Experiment gives AlGaO3 (alloy, R-3c) a band gap of 6.45 eV (film, XPS energy-loss onset). Calculations on AlGaO3 (space group R3c, No. 161) (+1.6% (0001) biaxial strain) with WC yield a calculated bandgap of 3.43 eV.
Calculations on Sn2Pt (space group P-3m1, No. 164) with r2SCAN+rVV10 yield a calculated bandgap of 0.00 eV.